Simulation summary

When CoAuAgSn2 in P3m1 is calculated with DFT (PBEsol), the density of states within about 0.2 eV of the Fermi energy is 0.460 states/eV per atom, the spin polarisation of the electronic states near the Fermi level is -3.55 %, the G_VRH is 21.04 GPa, the Young's modulus (Voigt–Reuss–Hill average) is 59.30 GPa, the elastic tensor component C11 is 138.2 GPa and the elastic tensor component C12 is 110.1 GPa.
When the Cu2Al (11-20) surface in P-3m1, #164 (8.2 Å thick) is calculated with PBEsol+D3(BJ) (remark: doubtful), the density of states within about 0.2 eV of the Fermi energy is 0.393 states/eV per atom.
We ran r2SCAN meta-GGA on the V3Mn2Al2 (10-11) surface in R-3m, #166 (7.0 Å thick) (remark: doubtful) and found that its density of states within about 0.2 eV of the Fermi energy is 0.575 states/eV per atom, its spin polarisation of the electronic states near the Fermi level is 13.21 % and its largest local spin magnetic moment μ_spin is 3.978 Bohr magnetons.
When a (001)-oriented film of Sc5Bi4Se (thickness ≈ 15 Å, indices referred to the ordered cell) is calculated with BLYP, the density of states within about 0.2 eV of the Fermi energy is 0.314 states/eV per atom.
We ran HISS on the Ti5PtZn2 (100) surface in I4/mmm, #139 (3.8 Å thick) and found that its density of states within about 0.2 eV of the Fermi energy is 0.678 states/eV per atom.
When the HfMnIrRh (110) surface in F-43m, #216 (6.6 Å thick) is calculated with r2SCAN meta-GGA, the density of states within about 0.2 eV of the Fermi energy is 0.585 states/eV per atom and the largest local spin magnetic moment μ_spin is 4.045 Bohr magnetons.
We ran BEEF-vdW on the (10-10) surface of TiNi3Zn2 in P-3m1 (3.5 Å film) and found that its density of states within about 0.2 eV of the Fermi energy is 0.587 states/eV per atom.
We ran HSE12 on a (10-10) film of Mg3Y2Au4 (about 8 Å thick (on the ordered crystal's own axes)) and found that its density of states within about 0.2 eV of the Fermi energy is 0.383 states/eV per atom.
When the Ba3Sr4 (101) surface in I4/mmm, #139 (4.7 Å thick) is calculated with r2SCAN meta-GGA (remark: doubtful), the density of states within about 0.2 eV of the Fermi energy is 1.575 states/eV per atom.
When the LaNiIn (10-10) surface in P-62m, #189 (19.2 Å thick) is calculated with HISS, the density of states within about 0.2 eV of the Fermi energy is 0.638 states/eV per atom.
We ran DFT (PBEsol) on BaPtZn3 in I4mm, #107 and found that its density of states within about 0.2 eV of the Fermi energy is 0.485 states/eV per atom.
We ran DFT (PBEsol) on a (0001)-oriented film of Pt3Ag2 (t ≈ 12 Å, outermost Pt atoms replaced with Cu) and found that its density of states within about 0.2 eV of the Fermi energy is 0.336 states/eV per atom.
When the MnP-type IrSi (010) surface in Pnma, #62 (9.7 Å thick) is calculated with DFT (PBEsol), the density of states within about 0.2 eV of the Fermi energy is 0.511 states/eV per atom.
We ran N12 on the Ta2N (11-20) surface in P-31m, #162 (10.5 Å thick) and found that its density of states within about 0.2 eV of the Fermi energy is 0.597 states/eV per atom.
When B1 NpS is calculated with r2SCAN meta-GGA, the density of states within about 0.2 eV of the Fermi energy is 1.826 states/eV per atom, the average band velocity magnitude at E_F is 1.650 10⁵ m/s, the spin polarisation of the electronic states near the Fermi level is 71.12 % and the largest local spin magnetic moment μ_spin is 3.629 Bohr magnetons. In experiments on NpS (Fm-3m), the ordered moment is 0.9 μB (for Np).
When the (110) surface of PtCu2Al in F-43m (6.3 Å film) is calculated with HSE12s (remark: doubtful), the density of states within about 0.2 eV of the Fermi energy is 0.355 states/eV per atom.
We ran r2SCAN+rVV10 on the (100) surface of Y2Ge5 in Pmmn (7.8 Å film) (remark: doubtful) and found that its density of states within about 0.2 eV of the Fermi energy is 0.292 states/eV per atom.
We ran HSE06 hybrid DFT on Ni2AgCuIn2 in P3m1 and found that its density of states within about 0.2 eV of the Fermi energy is 0.322 states/eV per atom.
We ran r2SCAN meta-GGA on SrLaPt2P2 in P-3m1, #164 and found that its density of states within about 0.2 eV of the Fermi energy is 0.195 states/eV per atom.
We ran r2SCAN meta-GGA on a (110)-oriented film of CoGaGe (~10 Å thick, indexed on the ordered crystal's axes, outermost Co replaced by Fe) and found that its density of states within about 0.2 eV of the Fermi energy is 0.570 states/eV per atom, its spin polarisation of the electronic states near the Fermi level is -8.02 % and its largest local spin magnetic moment μ_spin is 2.702 Bohr magnetons.
When the (100) surface of PtB in I4/mmm (5.7 Å film) is calculated with HSE06 hybrid DFT (remark: doubtful), the density of states within about 0.2 eV of the Fermi energy is 0.146 states/eV per atom.
We ran SOGGA on the Ba2In (100) surface in Pnma, #62 (15.7 Å thick) and found that its density of states within about 0.2 eV of the Fermi energy is 1.345 states/eV per atom.
We ran DFT (PBEsol) on the UHg2 (11-20) surface in P6/mmm, #191 (7.6 Å thick) and found that its density of states within about 0.2 eV of the Fermi energy is 2.033 states/eV per atom, its spin polarisation of the electronic states near the Fermi level is 54.36 % and its largest local spin magnetic moment μ_spin is 2.625 Bohr magnetons.
We ran HSE06 hybrid DFT on a (001)-oriented film of La2Au4Ag3 (~7 Å thick, indexed on the ordered crystal's axes, outermost Au replaced by Zn) and found that its density of states within about 0.2 eV of the Fermi energy is 0.677 states/eV per atom.